{"formula": "α-Na2MoO4", "xc": "HSE06+D3", "calculated E_g^dir [eV]": 6.20, "expt.": "optical gap = 4.57 eV (absorption edge from [F(R)hv]^2 plot, UV-Vis diffuse reflectance)"}
{"formula": "KCu3S2", "sg": "#12", "case": "based on the r2SCAN crystal structure", "xc": "DD-RSH-CAM with spin-orbit coupling", "calculated E_g^dir [eV]": 2.13, "expt.": "band gap = 1.46 eV (powder, UV-vis absorption)"}
{"formula": "K3GdF6", "sg": "#14", "xc": "HSE06+D3", "calculated E_g^dir [eV]": 8.42}
{"formula": "Cs2MgSn3Se8", "sg": "#19", "case": "using the r2SCAN-rVV10 relaxed structure", "xc": "G0W0@r2SCAN, plus r2SCAN's shift by spin-orbit coupling", "calculated E_g^dir [eV]": 2.62, "expt.": "band gap = 1.92 eV (orthorhombic)"}
{"formula": "sillenite-type Bi12SiO20", "case": "based on the r2SCAN crystal structure", "xc": "DD-r2SCANH with spin-orbit coupling", "calculated E_g^dir [eV]": 3.98}
{"formula": "TbScO3", "sg": "#62", "xc": "HSE06+D3", "remark": "4f levels left out", "calculated E_g^dir [eV]": 6.41, "expt.": "TbScO3 (Pnma): optical gap = 5.61 eV (extrapolated as a direct edge, at an unstated temperature, by spectroscopic ellipsometry, on a film)"}
{"formula": "CdIn2S4", "sg": "#227", "case": "based on the r2SCAN crystal structure", "xc": "G0W0@HSE06", "calculated E_g^dir [eV]": 2.75, "expt.": "smallest direct gap = 2.62 eV (spinel, 300 K, allowed transition, optical)"}
{"formula": "monoclinic NiP2", "case": "based on the r2SCAN crystal structure", "xc": "HISS", "calculated E_g^dir [eV]": 2.00, "expt.": "optical gap = 0.73 eV (300 K, direct)"}
{"formula": "LiGaS2", "sg": "Pna21", "case": "on the r2SCAN structure", "xc": "PBE0", "calculated E_g^dir [eV]": 4.94, "expt.": "band gap = 4.15 eV (orthorhombic Pna21, single crystal, optical absorption)"}
{"formula": "α-CaSiN2", "xc": "r2SCAN+D4", "calculated E_g^dir [eV]": 4.03, "expt.": "optical gap = 4.16 eV (orthorhombic, approximate value, diffuse reflection spectrum)"}
{"formula": "Nb3Br8", "sg": "R-3m", "xc": "DFT-PBE", "calculated E_g^dir [eV]": 0.39, "expt.": "optical gap = 0.37 eV (layer-dimerized low-temperature phase, single crystal, FTIR transmission spectroscopy)"}
{"formula": "Bi3(TeO6)(BO3)", "sg": "P63", "case": "on the r2SCAN structure", "xc": "DFT-HSE06", "calculated E_g^dir [eV]": 4.14}
{"formula": "Ba2GdInTe5", "sg": "#36", "case": "using the r2SCAN-rVV10 relaxed structure", "xc": "CAM-B3LYP", "calculated E_g^dir [eV]": 3.78}
{"formula": "2H-SnS2", "sg": "#164", "case": "using the r2SCAN-rVV10 relaxed structure", "xc": "G0W0@PBE", "calculated E_g^dir [eV]": 2.78, "expt.": "smallest direct gap = 2.88 eV (CdI2 type, single crystal, forbidden direct transitions, optical absorption)"}
{"formula": "mullite-type Bi2Fe4O9", "xc": "DFT-PBEsol", "calculated E_g^dir [eV]": 0.51, "expt.": "Bi2Fe4O9 (Pbam): smallest direct gap = 2.8 eV (film, optical)"}
{"formula": "CsCl-type CsAu", "case": "based on the r2SCAN crystal structure", "xc": "G0W0@r2SCAN, plus r2SCAN's shift by spin-orbit coupling", "calculated E_g^dir [eV]": 2.69}
{"formula": "Cr2O3", "sg": "R-3c", "xc": "DFT-PBEsol", "calculated E_g^dir [eV]": 1.44, "expt.": "Cr2O3 (corundum, R-3c): smallest direct gap = 3.2 eV (film, 300 K, UV-Vis-IR absorption)"}
{"formula": "NaCl-type CaSe", "xc": "r2SCANh", "calculated E_g^dir [eV]": 4.09, "expt.": "smallest direct gap = 4.9 eV (NaCl structure, 2 K, at X)"}
{"formula": "hexagonal HoMnO3", "sg": "#185", "xc": "r2SCANh", "remark": "4f levels left out", "calculated E_g^dir [eV]": 2.10, "expt.": "optical gap = 1.35 eV (powder, absorption edge)"}
{"formula": "cotunnite-type PbBr2", "sg": "Pnma", "xc": "HSE06+D3", "calculated E_g^dir [eV]": 4.18, "expt.": "optical gap = 3.93 eV (8 K, two-photon excitation spectroscopy)"}
{"formula": "Tl2Cu2SnS4", "sg": "#72", "xc": "LAK", "calculated E_g^dir [eV]": 0.88}
{"formula": "rutile ZnF2", "sg": "#136", "xc": "r2SCAN0", "calculated E_g^dir [eV]": 7.46, "expt.": "band gap = 7.0 eV"}
{"formula": "Zn2MoO4(TeO3)", "sg": "#4", "case": "based on the r2SCAN crystal structure", "xc": "HSE06 with spin-orbit coupling", "calculated E_g^dir [eV]": 4.79}
{"formula": "EuBiW2O9", "sg": "#62", "xc": "DFT-r2SCAN", "calculated E_g^dir [eV]": 0.41}